First-principles data

Compound; Symmetry; System; Method; Remark; Result; experimental value
(1 1 0)-oriented CoNiSi2 surface; Pmm2; 8.6 Å film; PBEsol; -; specific surface energy 1.50 J/m^2; -
A-type Lu2O3; P-3m1; (0001) surface, 11.4 Å film; LDA; -; ionisation energy 6.79 eV; -
(11-20)-oriented SrMn2As2 surface; P-3m1; 5.9 Å film; r2SCAN; not the ground state; total magnetic moment per atom 1.47 μ_B/atom; -
GaAlN2; Pmn21; (100) surface, 9.4 Å film; PBEsol; -; specific surface energy 2.14 J/m^2; -
HfSnO4; Cmmm; Sn(Hf)^0, under -0.75% of biaxial strain in the (001) plane ({001} on the underlying tetragonal axes), 24-atom cell, from the pure elements; r2SCAN; doubtful: it includes the strain energy of another functional's geometry; energy of formation 5.92 eV; -
germanium-I; -; -; PET-OMAD-S (machine-learned potential); -; average volume per atom 22.8 Å^3/atom; volume = 22.63 Å³/atom (diffraction)
Ti5Al2C3 MAX phase; -; B(C) (site 1 of 2), 11.1% B; LDA; -; density of states N(E) averaged over approximately E_F ± 0.4 eV 0.387 states/eV per atom; -
HfSeS; P3m1; -; PET-OMAD-S+D3(BJ) (machine-learned potential); -; average volume per atom 21.6 Å^3/atom; -
HfTiS2Se2; Pm; -; r²SCAN+rVV10; doubtful: it includes the strain energy of another functional's geometry; E_f -1.56 eV/atom; -
ZrPCl; P3m1; V(Cl)^0, under +2.4% of biaxial strain in the (0001) plane, 27-atom cell; r²SCAN+D3(BJ)-ATM; doubtful; total magnetic moment per cell 1 μB; -
GeSb2Se2Te2; R3m; -; rev-vdW-DF2; -; average volume per atom 28.5 Å^3/atom; -
Si8CGe7; Amm2; -; GFN1-xTB (tight binding); -; density of states N(E) averaged over approximately E_F ± 0.4 eV 0.084 states/eV per atom; -
MnZnF4; Cmmm; V(Mn)^0, 24-atom cell; PBE; -; "average outward breathing displacement of the defect's nearest neighbours 0.161 Å; maximum atomic displacement in the host lattice 0.297 Å"; -
(11-20)-oriented hcp rhodium surface; P63/mmc; 6.8 Å film; PBE; -; "mean nearest-neighbour (NN) spacing 2.620 Å; distance between the top and bottom atomic planes of the slab 5.205 Å; shortest nearest-neighbor distance 2.603 Å"; -
(1 1 0)-oriented zinc-blende indium antimonide surface; -; 4.6 Å film; LDA; -; specific surface energy 0.45 J/m^2; -
Li2AgIn2; R3m; V(Li)^0 (8-fold site), 35-atom cell, from the pure elements; PBE+D3; doubtful: it includes the strain energy of another functional's geometry; energy of formation 0.66 eV; -
LaYO2I2; Imma; -; r²SCAN+D3(BJ); -; "G_H 22.61 GPa; VRH Young's modulus 55.20 GPa; Γ-point frequency of the computational cell's topmost phonon branch 555.3 cm⁻¹; enthalpy of mixing ΔH_mix from the P4/nmm end members LaOI and YOI 12.12 meV/atom; Poisson's ratio (Voigt–Reuss–Hill average) 0.221"; -
(0 0 1)-oriented MnFe2 surface; Fmmm; 17.8 Å film; PET-OMat-S (machine-learned potential); -; specific surface energy 2.49 J/m^2; -
FeNiTlS2; I-4m2; -; PBEsol; not the ground state; "density of states N(E) averaged over approximately E_F ± 0.4 eV 0.669 states/eV per atom; spin polarization near the Fermi level 24.26 %; largest atomic spin magnetic moment 1.647 μB"; -
(11-20)-oriented L11 PtPd surface; R-3m; 6.9 Å film; revPBE; -; density of states N(E) averaged over approximately E_F ± 0.2 eV 1.757 states/eV per atom; -
Al3BAs4; P3m1; -; PBE+D3; -; "calculated largest eigenvalue gap in the neighborhood of the Fermi level 0.200 eV; calculated energy of the lowest unoccupied state relative to the highest occupied state 0.200 eV"; -
(11-20)-oriented CdMnSeTe surface; R3m; 8.7 Å film; PBEsol; not the ground state; largest atomic spin magnetic moment 4.201 μB; -
SnSiO4; C2221; -; MACE-MPA-0+D3(BJ) (machine-learned potential); -; bulk modulus K 9 GPa; -
(0001)-oriented layered hexagonal aluminum nitride surface; -; 12.6 Å film; PBE; -; ionisation energy 5.27 eV; AlN (P63mc): ionisation energy = 9.5 eV (air-exposed epitaxial film, unchanged after sputter and anneal, synchrotron ARUPS)